Computed values

Task: estimate the r2SCAN result for scandium monogermanide (Cmcm, orthorhombic) (ε_biax = -0.8% in the (001) plane).
Answer: lowest zone-center optical phonon frequency (negative if imaginary) 118.2 cm⁻¹

Task: estimate the PBEsol result for TaMnRh2 (P4/mmm, tetragonal).
Answer: formation energy from the elements -0.42 eV atom⁻¹

Task: estimate the PBEsol result for NbMo4Pt2Ru (P-4m2, tetragonal).
Answer: bulk elastic modulus 262 GPa

Task: estimate the r2SCAN result for LiCu2Ge (Fm-3m, cubic).
Answer: density of states N(E) averaged over approximately E_F ± 0.2 eV 0.225 states/eV per atom, average electron speed at the Fermi level 11.04 10⁵ m/s, unscreened plasma energy averaged over polarisation directions 7.682 eV and orientationally averaged ρλ figure of merit 9.414 10⁻¹⁶ Ω m²

Q: What does RPA@r2SCAN give for Mo2Al (Fmmm, orthorhombic)?
A: The formation energy from the elements is -0.06 eV atom⁻¹.

Q: What does PET-OMat-S (machine-learned potential) give for high-pressure clinoenstatite (magnesium metasilicate) (ε_biax = -0.75% in the (001) plane)?
A: The average volume per atom is 10.4 Å^3/atom.
When unstrained MgSiO3 (Pbca) is measured, the volume is 10.41 Å³/atom (diffraction).

Q: What does r2SCAN give for FrLi3S2 (P-3m1, trigonal) (ε_biax = -2% in the (10-10) plane)?
A: The calculated electronic band gap is 2.94 eV.

Q: What does MACE-MPA-0 (machine-learned potential) give for silver orthotellurate (R-3, rhombohedral)?
A: The bulk elastic modulus is 51 GPa.

Task: estimate the r2SCAN result for Ta2GaC (R-3m).
Answer: formation energy from the elements -0.49 eV atom⁻¹

Q: What does r2SCAN+rVV10 give for PbGeSe2 (P4/nmm, tetragonal) (at the lattice parameters of PbSnSe2)?
A: The calculated electronic band gap is 0.51 eV.

Q: What does PBEsol give for In6P3AsSb2 (P3m1, trigonal)?
A: The Hill shear modulus is 24.12 GPa, the Hill Young's modulus E_H is 63.01 GPa, the elastic tensor component C11 is 89.61 GPa, the elastic tensor component C12 is 39.90 GPa, the elastic tensor component C13 is 31.70 GPa and the elastic tensor component C33 is 102.5 GPa.

Task: estimate the PBEsol result for TiRhAs (F-43m, cubic) (uniaxially strained by +2% along [111], zero transverse strain).
Answer: calculated electronic band gap 0.76 eV

Q: What does PBEsol give for barium metaantimonate (P4/mmm, tetragonal) (ε_biax = -1% in the (001) plane)?
A: The lowest zone-center optical phonon frequency (negative if imaginary) is 112.5 cm⁻¹.

Task: estimate the PBEsol result for Sn6Se2TeS3 (C2, monoclinic) (remark: doubtful: the cell and its end members may not have kept one structure).
Answer: Sn3SeTe2–Sn3SeS2 mixing energy (Immm endmembers as reference) 12 meV/atom

Q: What does r2SCAN give for Ag2MnPbTe4 (I-42m, tetragonal)?
A: The magnetic moment per atom is 0.52 μB per atom.

Q: What does AM05 give for SrCaSe6 (P-4, tetragonal)?
A: The conduction-band effective mass is 0.49 m₀.